ZnGaAl (space group F-43m, No. 216) by GGA-PBEsol => ΔEf 0.04 eV atom⁻¹
TiRuZnSn (space group I-4m2) by LAK => ΔEf -0.23 eV atom⁻¹
Cu2Ge3O8 (space group C2/m, No. 12) by HSE06 hybrid DFT (remark: not the ground state) => ΔEf -1.35 eV atom⁻¹
Rh2NiIn4 (space group I4/mmm, No. 139) by HSE06 hybrid DFT => ΔEf -0.44 eV atom⁻¹
AgSbSe (space group Pmn21) by rev-vdW-DF2 => ΔEf -0.04 eV atom⁻¹
Ti2GaN (space group P63/mmc, No. 194) by r2SCAN meta-GGA => ΔEf -1.33 eV atom⁻¹
Ca2Rh (space group I4/mmm, No. 139) by TM => ΔEf -0.19 eV atom⁻¹
ordered Cd0.25Hg0.25Zn0.5Te (space group P3m1, No. 156) by DFT-LDA (remark: doubtful: it includes the strain energy of another functional's geometry) => ΔEf -0.26 eV atom⁻¹
CaHgI2 (space group R-3m, No. 166) by PET-OMat-S (machine-learned potential) => ΔEf -1.31 eV atom⁻¹
Ti2PdN (space group P63/mmc) by GGA-PBEsol => ΔEf -1.26 eV atom⁻¹
K2MgGeSe2S2 (space group C2, No. 5) by r2SCAN meta-GGA => ΔEf -1.19 eV atom⁻¹
B7N2P4As (space group R3m) by r²SCAN+rVV10 => ΔEf -0.24 eV atom⁻¹
ordered Hg0.25Mg0.75S0.5Te0.5 (space group P3m1, No. 156) by HSE06 hybrid DFT => ΔEf -1.01 eV atom⁻¹
Sr3MgAg2 (space group P4/mmm) by DFT-LDA (remark: doubtful: it includes the strain energy of another functional's geometry) => ΔEf -0.15 eV atom⁻¹
GaAlTeS (space group P3m1) by GAM (remark: doubtful: it includes the strain energy of another functional's geometry) => ΔEf -0.17 eV atom⁻¹
Cu2In (space group Fd-3m, No. 227) by AM05+SOC (remark: doubtful: it includes the strain energy of another functional's geometry) => ΔEf -0.03 eV atom⁻¹; vs experiment: Cu2In (η, P63/mmc): formation enthalpy -24 kJ/mol, or -0.0829 eV/atom
Hf2ZrAg (space group P4/mmm, No. 123) by DFT-LDA => ΔEf -0.08 eV atom⁻¹
ordered Sr2ZnSb0.5As0.5Bi (space group Cm, No. 8) by AM05 (remark: doubtful: it includes the strain energy of another functional's geometry) => ΔEf -0.79 eV atom⁻¹
CaLaGa4 (space group Imm2, No. 44) by vdW-DF2 => ΔEf -0.50 eV atom⁻¹
Ag4ZnCuAl2 (space group Cmmm) by r2SCAN meta-GGA => ΔEf -0.02 eV atom⁻¹
molybdenum diselenide (MoSe2) (space group Pa-3, No. 205) by r2SCAN meta-GGA => ΔEf -0.35 eV atom⁻¹; vs experiment: MoSe2 (P63/mmc): formation enthalpy -234.2 kJ/mol (powder, 298.15 K, fluorine-combustion calorimetry)
Mg2CuInSe4 (space group Cm, No. 8) by r²SCAN+rVV10 => ΔEf -0.96 eV atom⁻¹
Sr2CaBN3 (space group P4/mmm, No. 123) by r2SCAN meta-GGA => ΔEf -1.18 eV atom⁻¹
ScCo2Pb (space group Fm-3m, No. 225) by r2SCAN meta-GGA => ΔEf -0.10 eV atom⁻¹
TiMo3B4 (space group Pmm2, No. 25) by GAM => ΔEf -0.90 eV atom⁻¹
YSc3In2N6 (space group P3m1, No. 156) by r²SCAN+D3(BJ)-ATM+SOC => ΔEf -1.43 eV atom⁻¹
Sn2Si7C (space group R3m, No. 160) by GGA-PBEsol => ΔEf 0.23 eV atom⁻¹
Li3VTe4 (space group P-43m, No. 215) by GGA-PBEsol => ΔEf -0.53 eV atom⁻¹
Fe3InSn2 (space group P6/mmm, No. 191) by optPBE-vdW (remark: not the ground state) => ΔEf 0.04 eV atom⁻¹
CaMg2NAs (space group P4/mmm, No. 123) by PET-OMat-S+D3(BJ) (machine-learned potential) => ΔEf -0.95 eV atom⁻¹
SrCaAsBr (space group R3m, No. 160) by mBEEF => ΔEf -1.79 eV atom⁻¹
In4Al2P3Sb3 (space group P3m1, No. 156) by AM05 => ΔEf -0.13 eV atom⁻¹